Simulation summary

r²SCAN run on barium protactinium oxide BaPa₂O₆ in #62 finished: energy of formation = -3.8 eV per atom
r2SCAN+rVV10 run on Sn2GeS3 in Pnma finished: energy of formation = -0.4 eV per atom
r2SCAN+rVV10 run on BaPaN2 in P63/mmc finished: energy of formation = -1.5 eV per atom
r²SCAN run on sodium magnesium niobium oxide Na₃Mg₂NbO₆ in #182 finished: energy of formation = -2.6 eV per atom
r2SCAN+D4 run on TeSO₆ in #2 finished: energy of formation = -1.1 eV per atom
r²SCAN run on Sc3Hf6Co8 in I4/mmm finished: energy of formation = -0.4 eV per atom
r2SCAN+rVV10 run on cesium rubidium lithium telluride Cs₃RbLi₃Te₃ in #129 finished: energy of formation = -1.1 eV per atom
r2SCAN+rVV10 run on LaBi₆RuO₈(NO₃)₈ in #8 finished: energy of formation = -0.8 eV per atom
HSE06 run on SrAgAsO4 in Cmcm finished: energy of formation = -1.7 eV per atom
r²SCAN run on potassium sodium tin sulfide KNaSnS₃ in #62 finished: energy of formation = -1.0 eV per atom
HSE06 run on Na₂Sr₃(O₂)₄ in #15 finished: energy of formation = -1.6 eV per atom
r²SCAN run on strontium monoxide (SrO) in #194 finished: energy of formation = -2.9 eV per atom [measured: SrO (Fm-3m): formation enthalpy -592 kJ/mol (298 K, Kubaschewski thermochemical tables)]